First-principles data

## LiZn in Cmmm, No. 65
PET-MAD-S 1.6 (machine-learned potential) results
remark: doubtful: the cell and its end members may not have kept one structure
enthalpy of mixing ΔH$_{mix}$ with respect to pure P63/mmc lithium and P63/mmc zinc: -210.6 meV atom⁻¹

## ordered Mg$_{0.75}$Cd$_{0.25}$O in P$\bar{4}$3m, No. 215
PBE+D3(BJ) results
bulk modulus K: 116 GPa

## MnVFe2Co2Si2 in P-4m2
DFT-PBE results
total magnetic moment per atom: 0.75 μB per atom

## trigonal iridium ditelluride(10$\bar{1}$0), 3.4 Å thick film
optB88-vdW results
vacuum work function: 5.23 eV
observed: IrTe2 (P-3m1): work function 5.3 eV (single crystal, (001) face, 298 K, photoemission secondary-electron edge)

## GeSiN$_{2}$O in P2$_{1}$, No. 4
MACE-MPA-0 (machine-learned potential) results
volume: 13.2 A^3/atom

## AuAg$_{3}$, (0001)-cut slab, thickness ~7 Å, Cu replacing the outermost Ag atoms
DFT-PBE results
remark: doubtful
first-neighbor distance from a substitutional site to the film's host atoms: 2.688 angstrom

## ordered Hf$_{1.5}$Ti$_{0.5}$CN in P4mm, No. 99, fluorine-on-nitrogen substitution (next to 2 Hf and 4 Ti), 1-in-8 replacement
PET-MAD-S 1.6 (machine-learned potential) results
substitution energy: -0.85 eV

## nitratine (sodium nitrate) in R$\bar{3}$c, No. 167
HSE06@PBE results
calculated maximum gap around the Fermi energy: 5.194 eV
calculated HOMO-LUMO gap: 5.194 eV

## hcp Pd in P63/mmc, (10-10) surface, 9.6 Å film
DFT-PBE results
surface energy per unit area: 1.29 J/m2
observed: Pd (fcc, Fm-3m): mean surface energy 2.1 J/m²

## ordered HfS$_{0.5}$Se$_{1.5}$ in C2/m, No. 12
PBE+D3(BJ) results
hole effective mass (harmonic mean over directions): 0.307 m_e

## B20 RuGe in P2$_{1}$3, No. 198
DFT-PBEsol results
calculated HOMO-LUMO gap: 0.141 eV

## ordered Sn$_{0.75}$Ge$_{0.25}$S, isolated sheet
DFT-PBE results
remark: doubtful
electron affinity χ: 3.26 eV

## TiPdZn$_{2}$ in P4/mmm, No. 123, indium-on-zinc substitution, 6.25% In-doped
DFT-PBEsol results
density of states within about 0.4 eV of the Fermi energy: 0.750 states/eV per atom

## ordered Ga$_{1.5}$Al$_{0.5}$O$_{3}$ in Cm, No. 8, lead-on-gallium substitution (site 2 of 3), 1-in-9 replacement
PET-OMat-S (machine-learned potential) results
substitution energy: 4.06 eV

## ordered In$_{0.5}$Ga$_{0.5}$Sb$_{0.5}$P$_{0.5}$ in I2$_{1}$2$_{1}$2$_{1}$, No. 24
PET-MAD-S 1.6 (machine-learned potential) results
mixing enthalpy with respect to P$\bar{4}$m2 InGaSb$_{2}$ and P$\bar{4}$m2 InGaP$_{2}$: 37.55 meV atom⁻¹

## InGaAl2N4 in Pm, neutral Al-on-In antisite, 32-atom cell, from the pure elements
DFT-PBE results
remark: doubtful: it includes the strain energy of another functional's geometry
E$_{f}$: -3.55 eV

## TlIn$_{2}$P$_{3}$(11$\bar{2}$0) in P3m1, No. 156, 4.2 Å thick film
HSEsol results
calculated minimum direct band gap: 2.271 eV

## ordered AlTe$_{0.5}$Se$_{0.5}$ in R3m, No. 160, isolated sheet, 3-layer stack
HSE03 results
remark: doubtful
ionization potential (IP): 5.10 eV

## TlW$_{6}$O$_{18}$ in P6mm, No. 183, niobium-on-tungsten substitution (site 1 of 2), 1-in-6 replacement
DFT-PBEsol results
length of lattice vector a: 7.396 angstrom
lattice parameter c: 7.813 angstrom
⟨d$_{NN}$⟩ (dopant site, 6-fold coordination): 1.979 angstrom
change in cell volume per atom: 1.860 %

## ordered GaP$_{0.5}$As$_{0.5}$(100) in Pmn2$_{1}$, No. 31, 4.0 Å thick film
revPBE+D3(BJ) results
surface energy per unit area: 0.83 J/m2

## ordered Ta$_{0.5}$Nb$_{0.5}$S$_{4}$ in P422, No. 89
MS2 results
remark: doubtful
density of states within about 0.4 eV of the Fermi energy: 0.223 states/eV per atom

## Fe$_{2}$PBr in P4mm, No. 99, isolated sheet, 1 ML
DFT (LDA) results
density of states within about 0.2 eV of the Fermi energy: 0.554 states/eV per atom
spin polarization around the Fermi energy: -8.53 %
maximum site-projected spin moment: 2.560 μB

## 1T-rhodium ditelluride(10$\bar{1}$0) in P$\bar{3}$m1, No. 164, 10.2 Å thick film
PET-OMat-S (machine-learned potential) results
surface energy per unit area: 0.59 J/m2

## PbSnNF in Pmm2, No. 25
rev-vdW-DF2 results
remark: without LO-TO splitting
highest-frequency Γ mode without LO–TO splitting: 467 cm-1

## ScNb in P$\bar{6}$m2, No. 187
PBEsol+SOC results
density of states within about 0.2 eV of the Fermi energy: 1.157 states/eV per atom
mean Fermi speed: 2.876 10⁵ m/s

## NbMoSe$_{4}$ in P$\bar{6}$m2, No. 187, neutral missing selenium atom (next to 3 Mo), relative to the pure elements, supercell of 24 atoms
PET-OMat-S (machine-learned potential) results
remark: doubtful: it includes the strain energy of another functional's geometry
E$_{f}$: 3.11 eV

## ordered Ga$_{0.6}$Al$_{0.4}$P(11$\bar{2}$0) in R3m, No. 160, 3.9 Å thick film
DFT-PBE results
calculated minimum direct band gap: 2.155 eV

## zirconium disilicide(110) in Fddd, No. 70, 11.0 Å thick film
DFT-PBEsol results
density of states within about 0.2 eV of the Fermi energy: 0.430 states/eV per atom

## CsCl-type ruthenium aluminide(110), 10.6 Å thick film
r²SCAN+D3(BJ)+SOC results
remark: doubtful: it includes the strain energy of another functional's geometry
surface energy per unit area: 2.89 J/m2

## Al5P2As3 in R3m, (11-20) surface, 8.0 Å film
DFT-PBE results
surface energy per unit area: 0.75 J/m2

## Zr2Ir in I4/mcm, (101) surface, 10.6 Å film
DFT-r2SCAN results
surface energy per unit area: 1.88 J/m2

## ordered K$_{0.5}$Na$_{0.5}$Ta$_{0.5}$Nb$_{0.5}$O$_{3}$ in Pmm2, No. 25
vdW-DF2 results
remark: doubtful: it includes the strain energy of another functional's geometry
mixing enthalpy with respect to P4mm K$_{2}$TaNbO$_{6}$ and P4mm Na$_{2}$TaNbO$_{6}$: 3.287 meV atom⁻¹